Q: What does DFT-r2SCAN give for K₃CaH₅ (P4/mbm)?
A: The mean atomic volume is 20.5 Å³/atom.

Q: What does r2SCAN+rVV10 give for Cs₃Ni₂Ru₄As₆ (Immm)?
A: The mean atomic volume is 23.0 Å³/atom.

Q: What does r2SCAN+rVV10 give for V3AlH (Pm-3m)?
A: The mean atomic volume is 11.2 Å³/atom.

Q: What does DFT-r2SCAN give for CaYOF₃ (R3m)?
A: The mean atomic volume is 13.2 Å³/atom.

Q: What does r2SCAN+rVV10 give for CaCuP (P6₃/mmc)?
A: The mean atomic volume is 18.1 Å³/atom.

Q: What does DFT-r2SCAN give for Na3VO4 (I-43m)?
A: The mean atomic volume is 12.5 Å³/atom.

Task: estimate the DFT-r2SCAN result for LaCo₃ (R3̄m).
Answer: mean atomic volume 17.7 Å³/atom

Q: What does DFT-r2SCAN give for Eu₂O₂I (I4/mmm)?
A: The mean atomic volume is 22.8 Å³/atom.

Q: What does DFT-PBEsol give for CsGaF₄ (Pmmn)?
A: The mean atomic volume is 15.9 Å³/atom.

Q: What does DFT-r2SCAN give for Lu₂Co₄B₄C₂H (Amm2) (no spin)?
A: The mean atomic volume is 9.6 Å³/atom.

Q: What does DFT-r2SCAN give for Ag2CdIn2S5 (P21)?
A: The mean atomic volume is 24.8 Å³/atom.

Task: estimate the r2SCAN+rVV10 result for YPtBi (F4̄3m).
Answer: mean atomic volume 24.8 Å³/atom

Q: What does r2SCAN+rVV10 give for RhSn (Pm3̄m)?
A: The mean atomic volume is 16.8 Å³/atom.
In the lab, RhSn (P213) shows a volume of 16.92 Å³/atom (diffraction).

Task: estimate the r2SCAN+rVV10 result for RbIF (I4/mmm).
Answer: mean atomic volume 29.4 Å³/atom

Task: estimate the DFT-r2SCAN result for CuGa (C2/m).
Answer: mean atomic volume 14.2 Å³/atom

Q: What does r2SCAN+rVV10 give for Li₂PdCl₆ (P3̄1m)?
A: The mean atomic volume is 19.6 Å³/atom.